Simulation summary

[PBE] wurtzite GaN (P63mc): volume = 12 Å³ per atom [experiment: volume 11.52 Å³/atom (diffraction)]
[LDA] 2H-Ge: volume = 22 Å³ per atom [experiment: Ge (Fd-3m): volume 22.64 Å³/atom (298 K, diffraction)]